Simulation summary

PET-OMat-S+D3(BJ) (machine-learned potential) gives Sr3Ca3GeO8 (space group #12) (-3% biaxial strain in the (001) plane) a volume of 14.8 Å^3/atom.
r2SCAN predicts that KSrBiI6 (space group P312) has a volume of 48.9 Å^3/atom.
r2SCAN+D3(BJ)-ATM gives In4BAs2PSb2 (space group #8) (-0.8% biaxial strain in the (001) plane) a volume of 26.2 Å^3/atom.
PBEsol gives LaYO3 (space group #156) a volume of 14.6 Å^3/atom.
PBEsol predicts that Na2LaBiS4 (space group #10) has a bulk elastic modulus of 42 GPa.
PET-OMat-S+D3(BJ) (machine-learned potential) predicts that YHgNS (space group R-3m) (remark: doubtful: the cell is unstable against strain in DFT) has a bulk elastic modulus of 47 GPa.
rVV10 gives P2SSe2 (space group #12) (on the lattice of As2SSe2) (remark: without LO-TO splitting) a highest phonon wavenumber at q = 0 (without LO–TO splitting) of 445 1/cm.
PET-OMAD-S (machine-learned potential) predicts that thortveitite-type In2Ge2O7 (space group #12) has a volume of 13.0 Å^3/atom. As measured, In2Ge2O7 (C2/m) has a volume of 12.73 Å³/atom (300 K, diffraction).
r2SCAN gives BaMg3SnN4 (space group #8) a heat of formation of -0.73 eV atom⁻¹.
LDA gives Co3Al (space group #225) a net magnetization of 0.88 μB/atom.
GFN1-xTB (tight binding) predicts that In3AlNP3 (space group #8) (+3.6% shear strain between [001] and [010]) has an energy relative to the unstrained structure of 2.283 meV/atom and a shearing stress of 0.922 GPa.
PET-MAD-S 1.6 (machine-learned potential) predicts that HfZrZnAg (space group #99) (remark: doubtful: it relaxed to a cell whose proportions differ from the given one's by over 8%) has a heat of formation of -0.12 eV atom⁻¹.
G0W0+BSE predicts that SiO2 (space group #182) (+1.12% shear strain between [11-20] and [1-100]) has an Eb (lowest direct exciton) of 1.472 eV and a BSE refractive index at 589 nm of 1.488. When unstrained SiO2 (amorphous, fused quartz) is measured, the refractive index is 1.46 (visible). When unstrained SiO2 (α-quartz, P3121) is measured, the exciton binding energy is 0.6 eV (single crystal, approximate, absorption edge minus first exciton peak).
r2SCAN predicts that Cu2CdSnSeTe3 (space group #8) has an a of 8.697 angstrom, a b lattice parameter of 8.711 angstrom, a c-axis lattice parameter of 7.444 angstrom, a ρ_calc of 5.920 g/cm^3, an average nearest-neighbour interatomic distance of 2.545 angstrom and a cell angle beta (conventional cell) of 125.3 degrees.
PET-OMat-S (machine-learned potential) predicts that Li2O (space group Fm-3m) (-4.5% biaxial strain in the (110) plane) has a volume of 7.7 Å^3/atom. In the lab, unstrained Li2O (Fm-3m) shows a volume of 8.23 Å³/atom (diffraction).
PET-OMAD-S (machine-learned potential) predicts that Y3Ru2Au (space group #123) (+3% uniaxial strain along [100]) has an energy relative to the unstrained structure of 6.642 meV/atom and an axial stress under uniaxial loading (tensile positive) of 3.507 GPa.